- rhombohedral DyInSe2 in R-3m: PBEsol+SOC largest single-site spin moment (m_max) 4.579 μB, largest magnitude of the atomic orbital moment μL 2.943 μB
- B7As3Sb4 in R3: r2SCAN meta-GGA E_f 0.18 eV per atom
- monoclinic barium zirconate in P21/m, at the lattice parameters of BaTiO3: HSE06 hybrid DFT mean nearest-neighbor separation 2.065 Å, ⟨dNN⟩ (Zr site, 5-fold coordination) 2.006 Å
- monoclinic AgCu4NiSn2 in Pm: WC V/N 14.6 Å³/atom
- monoclinic Li5AgS4 in C2/m: SevenNet-l3i5 (machine-learned potential) wavenumber of the lowest-lying optical phonon at the Brillouin zone centre (negative if imaginary) 71.36 cm^-1
- C18H8N4O2 in C2/m, at 1 GPa: HSE06+D3(BJ) theoretical smallest direct gap 2.703 eV
- alpha′-Ag3In in Pm-3m: LDA (VWN) electronic density of states near the Fermi level (within about 0.2 eV) 0.300 states/eV per atom, mean Fermi velocity ⟨vF⟩ 12.37 10⁵ m/s
- PbH3BrClF in Pnma: r2SCAN+D3(BJ) electron effective mass m* 1.69 m0
- alpha-iron, (110) biaxial strain, ε∥ = +3%, ε⊥ = 0: DFT (PBEsol) theoretical VBM–CBM gap 0.00 eV; vs measured: unstrained Fe (Im-3m): band gap 0 eV (a metal, no gap)
- tetragonal Cs5AgO2Te in P4/mmm: r2SCAN meta-GGA shear modulus (VRH average) 7.72 GPa, modulus of elasticity (Hill average) 20.44 GPa, elastic tensor component C11 33.54 GPa, elastic tensor component C12 8.85 GPa, elastic tensor component C13 13.40 GPa
- SO2 in Aea2, +1.6% uniaxial strain along [100], other dimensions held: B1WC theoretical VBM–CBM gap 4.42 eV
- trigonal KCdInCl6 in P312, at the lattice parameters of RbCdInCl6: r2SCAN meta-GGA elastic tensor component C33 10.89 GPa, elastic tensor component C44 4.91 GPa, Poisson's ratio νH in the Hill approximation 0.288, polycrystalline P-wave velocity 2.714 km/s, shear sound speed (polycrystalline) 1.482 km/s, θD^el 155.8 K
- fct CoPt, (001) biaxial strain, ε∥ = -2.25%, ε⊥ = 0: WC electronic density of states near the Fermi level (within about 0.2 eV) 0.997 states/eV per atom, mean Fermi velocity ⟨vF⟩ 4.188 10⁵ m/s, spin polarisation of the electronic states near the Fermi level -55.17 %, largest single-site spin moment (m_max) 1.748 μB; vs measured: CoPt (P4/mmm): ordered moment 1.7 μB (for Co, on a powder)
- SrTaO2 in C2/m, on the lattice of CaTaO2: HSE06 hybrid DFT theoretical VBM–CBM gap 0.00 eV
- monoclinic V3Co2 in C2/c: r2SCAN meta-GGA ⟨dNN⟩ (V site, 12-fold coordination) 2.588 Å
- tetragonal Ba2Pb4HfO8 in I4/mmm, at 6 GPa: DFT-LDA theoretical VBM–CBM gap 0.90 eV